Simulation summary

LaYAl2O6 (I-42m) / PBE / calculated minimum direct energy gap: 3.704 eV
tetragonal Ca2Rb2AsSb (P4mm), +1.5% (001) biaxial strain, out-of-plane dimension fixed / MACE-MPA-0 (machine-learned potential) / strain energy: 2.539 meV per atom / avg. in-plane stress (+ = tension): 0.696 GPa
orthorhombic Ti3ZrSi4 (Pmm2) / rSCAN / density of states within about 0.2 eV of the Fermi energy: 0.441 states/eV per atom
rhombohedral AlYO3 (R3) / SevenNet-l3i5 (machine-learned potential) / compression modulus: 131 GPa; vs measured: AlYO3 (Pnma): bulk modulus 192 GPa (isothermal equation of state from diffraction to 8.8 GPa)
w-BN (P63mc), under biaxial strain of -1.2% in the (0001) plane / PBE+D4 / minimum optical phonon frequency ω_min at the Γ point (imaginary modes negative): 475.1 1/cm
monoclinic Ni2PdPtGe4 (Pm), under biaxial strain of +1.5% in the (001) plane / BLYP / density of states within about 0.2 eV of the Fermi energy: 0.296 states/eV per atom
Pt2GeSi (Pmn21), +1.2% shear strain between [001] and [100] / PBEsol / ⟨dNN⟩: 2.461 Å / shortest Pt nearest-neighbour distance: 2.424 Å / d_max from Pt to its first coordination shell: 3.053 Å
CdTiSb2 (P3m1), on the lattice of CdZrSb2 / PBEsol (remark: doubtful) / density of states within about 0.2 eV of the Fermi energy: 0.429 states/eV per atom
B11 AgTi / TPSS / average volume per atom: 17.0 Å³/atom; vs measured: AgTi (P4/mmm): volume 17.17 Å³/atom (diffraction)
hexagonal CoMnP (P-62m) / MACE-MPA-0 (machine-learned potential) / average volume per atom: 11.2 Å³/atom; vs measured: CoMnP (Pnma): volume 11.64 Å³/atom (diffraction)
rhombohedral Al3YO6 (R3) / MACE-MPA-0 (machine-learned potential) / minimum optical phonon frequency ω_min at the Γ point (imaginary modes negative): 160.3 1/cm
rhombohedral Al2ScGaO6 (R3), -2.25% (0001) biaxial strain, out-of-plane dimension fixed / PBEsol / effective mass of electrons: 0.50 m_0
hexagonal MoTa2N3 (P-62m) / MACE-MPA-0 (machine-learned potential) / elastic modulus C11: 267.6 GPa / elastic modulus C12: 391.9 GPa / elastic modulus C13: 220.3 GPa / elastic modulus C33: 410.6 GPa / elastic modulus C44: 76.06 GPa
SnSi5C4Ge2 (Pmm2) / PBEsol / density of states within about 0.4 eV of the Fermi energy: 0.152 states/eV per atom
tetragonal Al3As2Sb (I-4m2) / PBE (remark: doubtful) / low-frequency dielectric constant: 12.5
tetragonal Sc4GaN5 (I4/m) / PBEsol / low-frequency dielectric constant: 64.7
Pb2TiMoO6 (I4/m) / vdW-DF2 / formation energy from the elements: -2.24 eV atom⁻¹
Re3Fe3Pt2 (Amm2) / PBEsol / net spin moment: 0.42 μ_B/atom
hexagonal Zn3ScC2 (P6/mmm) / WC / formation energy from the elements: 0.61 eV atom⁻¹
tetragonal CdLi2SiSe4 (I-4), under biaxial strain of +2.4% in the (001) plane / PBEsol / out-of-plane strain normal to (001): -3.349 %
monoclinic Zn7MgTe8 (Pm) / PBEsol / directional harmonic mean hole mass ⟨1/mh*⟩⁻¹: 0.236 m_0
tetragonal ZrTiCN (P4/mmm), -1.5% uniaxial strain parallel to [100] / r2SCAN (remark: without LO-TO splitting) / highest-frequency Γ mode without LO–TO splitting: 613 1/cm
Mg6PAs3 (R-3m) / LAK / calculated minimum direct energy gap: 1.522 eV
rhombohedral Sn2ZnMgO6 (R3) / MACE-MPA-0 (machine-learned potential) / minimum optical phonon frequency ω_min at the Γ point (imaginary modes negative): 117.9 1/cm